Calculated properties

platinum nickel germanide PtNiGe2 (No. 26) by LDA => volume 14.3 Å³/atom
kyanite (Al2SiO5), neutral O vacancy defect (VO) (site 5 of 10), 32-atom cell, μ_i = μ_i(pure element) by vdW-DF (remark: doubtful: it includes the strain energy of another functional's geometry) => formation energy 7.05 eV
Ca3Ag3As2P (P-62m) by LDA => volume 19.5 Å³/atom
ordered NiGe0.5Si0.5 (100) surface (No. 4), 4.6 Å thick film by PBE (remark: doubtful: it includes the strain energy of another functional's geometry) => surface energy 0.74 J/m2
cubic BaZrO3 (Pm-3m), neutral Zr vacancy, 35-atom cell, from the pure elements by PBEsol => formation energy 16.98 eV
BN (No. 187) by HSE06@PBE => calculated band gap 5.65 eV; vs expt.: optical gap = 6.04 eV (deep-UV cryogenic micro-photoluminescence of the exciton)
ordered Ge0.5Si0.5O2 (001) surface (No. 4), 14.1 Å thick film by PW91 => electron affinity 5.31 eV
copper oxide Cu2O (No. 224), neutral O vacancy defect (VO), 24-site supercell, μ_O at the O-rich limit by MACE-MPA-0+D3(BJ) (machine-learned potential) => formation energy 2.16 eV
Mo2ReS3Se3 (No. 8), freestanding sheet, layer count 2 by r2SCAN+D3(BJ) => cleavage energy 0.45 J/m2
ordered In0.5Al1.5O3 (No. 146), neutral In-on-Al antisite defect (InAl) (site 2 of 3), 40 atoms/cell by PBEsol => mean outward shift of the defect site's first shell of neighbours 0.152 Å, largest shift of a host atom 0.225 Å
wurtzite InP (P63mc), (10-10) surface, 10.9 Å film by revPBE+D3(BJ) => ionization energy 5.04 eV; vs expt.: InP (F-43m): ionisation energy = 5.85 eV
B20 MnSi (001) surface, 9.0 Å thick film by PBEsol => net magnetic moment 0.78 μB/atom
ordered InTe0.5Se0.5 (No. 186), freestanding sheet, layer count 3 by HSE06 (remark: doubtful) => electron affinity 4.04 eV
ordered Sn0.5Ge0.5S0.5Se1.5 (No. 6), freestanding sheet, 1 layer thick by rev-vdW-DF2 (remark: doubtful: the gap is so narrow that the bands may be inverted) => hole mass (harmonic mean over directions) 0.375 m_e
WVSeS3, freestanding sheet by r2SCAN (remark: doubtful) => work function 5.63 eV
ordered InP0.5As0.5 (No. 156), neutral P-on-In antisite defect (PIn) (next to 1 As and 3 P), 36 atoms/cell by PBEsol => calculated gap between filled and empty levels 0.000 eV
Y2GeI2 (No. 166), freestanding sheet, layer count 2 by r2SCAN+rVV10 => cleavage energy 0.22 J/m2
L12 TaCo3 (111) surface, 4.1 Å thick film by PBE (remark: doubtful: it includes the strain energy of another functional's geometry) => surface energy 2.68 J/m2
SnBi intermetallic (No. 64) by PBE => density of states within about 0.2 eV of the Fermi level 0.524 states/eV per atom
α-quartz SiO2 (P3221), (0001) surface, 5.5 Å film by LDA => electron affinity 4.95 eV; vs expt.: SiO2 (phase not stated): electron affinity = 0.9 eV
cubic BAs (F-43m) by PBE => formation energy 0.00 eV/atom
potassium scandium vanadium phosphide KSc3VP4 (No. 215), neutral vanadium vacancy defect (Va(V)), 36 atoms/cell by revPBE (remark: doubtful) => density of states within about 0.4 eV of the Fermi level 0.657 states/eV per atom
Hf3SiO8 (No. 148) by r2SCAN (remark: doubtful: it includes the strain energy of another functional's geometry) => formation energy -3.45 eV/atom
zirconium oxide ZrO2 (No. 137), (101) surface, 11.8 Å thick film by LDA (remark: doubtful: it includes the strain energy of another functional's geometry) => surface energy 1.37 J/m2; vs expt.: ZrO2 (tetragonal, P42/nmc): mean surface energy = 0.9 J/m² (nanostructure, surface enthalpy, nanocrystalline samples, area from XRD crystallite size, oxide melt solution calorimetry)